Simulation summary

Task: estimate the r2SCAN result for Ga2InMgBa (F222).
Answer: mass density 5.442 g/cc, mean NN distance 2.867 Å, cell length a 6.562 Å, lattice parameter b 11.69 Å, lattice parameter c 19.85 Å and average nearest-neighbor distance at the 4-coordinate In site 2.860 Å

Q: What does rVV10 give for MnSn2Se3S3 (Cm) (+1% biaxial strain parallel to (001))?
A: The net magnetization is 0.33 Bohr magnetons per atom.

Q: What does HSE06 give for Sn3Zn4SiP8 (C2) (+1.2% biaxial strain parallel to (001))?
A: The mean atomic volume is 22.2 Å³/atom.

Task: estimate the HSE06 result for AlSc4AgSe8 (P-42m) (-1.2% uniaxial deformation along [100]).
Answer: mean atomic volume 29.4 Å³/atom

Q: What does SCAN give for AcLi2NaP2 (P-3m1) (+1.6% uniaxial deformation along [0001])?
A: The mean atomic volume is 20.3 Å³/atom.

Task: estimate the MACE-MPA-0 (machine-learned potential) result for Na3Cu3Sb2Se2S6 (P1) (remark: without LO-TO splitting).
Answer: highest Γ-point phonon frequency 340 1/cm

Task: estimate the PBEsol result for UNa2Br6 (Fm-3m).
Answer: ΔEf -1.39 eV atom⁻¹

Task: estimate the r2SCAN result for ZnLi3Sc4 (P4/mmm).
Answer: D(E) averaged from about 0.2 eV below to about 0.2 eV above EF 1.162 states/eV per atom

Task: estimate the WC result for Zn2MnBa2As2O2 (I4/mmm) (ferromagnetic (110) planes stacked antiferromagnetically) (remark: doubtful: it includes the strain energy of another functional's geometry).
Answer: energy difference ΔE with respect to the ferromagnetically initialised state 33.18 meV per Mn atom

Q: What does v2-sregTM give for Ru3Zr3Ge2Si (P-62m)?
A: The calculated VBM–CBM gap is 0.00 eV.

Q: What does PBEsol give for Rh4MoAl5 (P4/mmm) (in the unit cell of Ti5MoRh4)?
A: The D(E) averaged from about 0.2 eV below to about 0.2 eV above EF is 0.618 states/eV per atom, the degree of spin polarisation around EF is 2.44 %, the elastic stiffness c11 is 137.3 GPa, the elastic stiffness c12 is 161.8 GPa, the elastic stiffness c13 is 101.9 GPa and the elastic stiffness c33 is 250.7 GPa.

Task: estimate the PET-OMAD-S (machine-learned potential) result for ScYCTe (P63mc).
Answer: G_VRH 58.86 GPa, Young's modulus (Voigt–Reuss–Hill average) 146.4 GPa, elastic stiffness c11 159.3 GPa, elastic stiffness c12 52.86 GPa, elastic stiffness c13 66.38 GPa and elastic stiffness c33 169.7 GPa

Task: estimate the rVV10 result for Ag2TeI6 (R-3).
Answer: ΔEf -0.51 eV atom⁻¹

Task: estimate the HSE06+D3 result for SiNH6F (R3m).
Answer: calculated lowest direct bandgap 6.638 eV

Q: What does optB88-vdW give for NbZrHf2S8 (P3m1)?
A: The D(E) averaged from about 0.4 eV below to about 0.4 eV above EF is 0.237 states/eV per atom.

Task: estimate the PBEsol result for FeSb2O6 (P312).
Answer: mean atomic volume 11.5 Å³/atom

Q: What does v2-sregTM give for 4H-zinc sulfide (+0.5% biaxial strain parallel to (11-20))?
A: The calculated lowest direct bandgap is 2.277 eV.
In experiments on unstrained ZnS (4H, P63mc), the band gap is 3.85 eV.

Task: estimate the HSE06 result for AgOsTaO6 (P312) (+2% biaxial strain parallel to (0001)).
Answer: net magnetization 0.22 Bohr magnetons per atom

Task: estimate the revTPSS result for Hf4Zn3MgN8 (C2).
Answer: effective mass of electrons 0.63 m_0

Q: What does SevenNet-0 (machine-learned potential) give for NiFeB2 (Amm2)?
A: The mean atomic volume is 8.0 Å³/atom.

Task: estimate the PBEsol result for GaCuF4 (P-43m) (under 4 GPa pressure).
Answer: mean atomic volume 13.7 Å³/atom

Task: estimate the r2SCAN+rVV10 result for SnAl2GaRhSc3Ge (Imm2).
Answer: D(E) averaged from about 0.4 eV below to about 0.4 eV above EF 0.331 states/eV per atom

Task: estimate the PBEsol result for W5Nb4 (I4/mmm) (+2.4% uniaxial deformation along [110]).
Answer: D(E) averaged from about 0.2 eV below to about 0.2 eV above EF 0.567 states/eV per atom, E_strain 6.705 meV per atom and tension-positive uniaxial stress 5.235 GPa

Q: What does r2SCAN give for monoclinic AgCNS?
A: The mean atomic volume is 17.8 Å³/atom.
Measurements on it find a volume of 18.00 Å³/atom (293 K, diffraction).

Task: estimate the r2SCAN+D3(BJ) result for Nb2MoTe6 (C2/m) (+1% biaxial strain in the (100) plane, other dimensions held) (remark: doubtful).
Answer: D(E) averaged from about 0.2 eV below to about 0.2 eV above EF 0.293 states/eV per atom

Task: estimate the N12-SX result for C6H3I2NO3 (P-1).
Answer: calculated lowest direct bandgap 2.675 eV and reciprocal of the direction-averaged inverse hole effective mass 1.414 m_0

Task: estimate the MACE-MPA-0 (machine-learned potential) result for FeRuIrMgC (Pmmm) (remark: not the ground state).
Answer: ΔEf -0.08 eV atom⁻¹

Task: estimate the BLYP result for Zn2HgSeTe2 (C222) (remark: doubtful: it includes the strain energy of another functional's geometry).
Answer: ΔEf -0.28 eV atom⁻¹

Q: What does EAM (force field) give for Ni3Ta2 (P4/nmm) (+0.5% biaxial strain parallel to (001)) (remark: doubtful: it relaxed to a cell whose proportions differ from the given one's by over 8%)?
A: The mean atomic volume is 13.3 Å³/atom.

Task: estimate the SevenNet-0 (machine-learned potential) result for ZrFeCo4 (F-43m).
Answer: longitudinal wave velocity of the polycrystalline aggregate 5.617 km/s, shear sound speed (polycrystalline) 2.408 km/s and θD from elastic constants 346.7 K

Task: estimate the r2SCAN-L result for Mo4Cr2Nb3 (P-3m1).
Answer: mean atomic volume 15.5 Å³/atom

Task: estimate the M06-SX result for Bi5Ta3In (P6/mmm) (remark: doubtful).
Answer: D(E) averaged from about 0.2 eV below to about 0.2 eV above EF 0.380 states/eV per atom